According to r²SCAN, Hf₁₃Lu₃AsTe₃₁ [P3m1] has a bulk modulus K of 21 GPa. According to r²SCAN, PdZn₃O₄ [P4₂/mmc] has a bulk modulus K of 157 GPa. According to r²SCAN, CoKO [I4/mmm] has a bulk modulus K of 34 GPa. At the r2SCAN+U level, AuFeO₃ [Pnma] shows a bulk modulus K of 147 GPa. At the r²SCAN level, W₃Ta [Cmcm] shows a bulk modulus K of 291 GPa. According to r2SCAN+rVV10, Rb5CoSe4 [Cmc21] has a bulk modulus K of 16 GPa. According to r2SCAN+U, CrHgO₄ [Cmcm] has a bulk modulus K of 49 GPa. At the r²SCAN level, Tl₂Ti₇B₁₂ [P6̄m2] shows a bulk modulus K of 193 GPa. According to r²SCAN, TiCo₁₆Zn₁₅S₃₂ [P4̄] has a bulk modulus K of 75 GPa. According to r²SCAN, ScMg₂CaSrLiN₄ [P2₁/m] has a bulk modulus K of 99 GPa. At the r²SCAN level, Ti₂Pb₂Rb₂O₇ [P3̄m1] shows a bulk modulus K of 37 GPa. At the r²SCAN level, Al₄GeSe₃ [P3̄m1] shows a bulk modulus K of 23 GPa. According to GGA-PBEsol, Ti₂LuN₂ [Immm] has a bulk modulus K of 174 GPa. According to r²SCAN, Zn₄₁Hf₄Sc₁₈ [P3] has a bulk modulus K of 89 GPa. According to r²SCAN, La2AlRuO6 [P21/c] has a bulk modulus K of 192 GPa. According to r²SCAN, GaNb₅Ta₃Ge₇As₈ [Pm] has a bulk modulus K of 153 GPa. As measured, Ga2CdSe4 (I-4) has a bulk modulus of 41.5 GPa (experimental value quoted from Grzechnik et al.). At the r2SCAN+rVV10 level, Ga₂CdSe₄ [R3] shows a bulk modulus K of 34 GPa. At the r²SCAN level, Cs4Zn5W6O25 [R3] shows a bulk modulus K of 13 GPa. At the r2SCAN+rVV10 level, BeZnI₄ [Pnma] shows a bulk modulus K of 14 GPa. At the r²SCAN level, VMnFeSi [F-43m] shows a bulk modulus K of 279 GPa. According to r2SCAN+rVV10, AlInSbAs [R3m] has a bulk modulus K of 59 GPa. At the r²SCAN level, BiAs₃O₆ [Pc] shows a bulk modulus K of 19 GPa. According to r²SCAN, Na6VO4(O2)2 [P21/m] has a bulk modulus K of 43 GPa. According to r2SCAN+rVV10, GaCo₂Sb [P2₁] has a bulk modulus K of 134 GPa.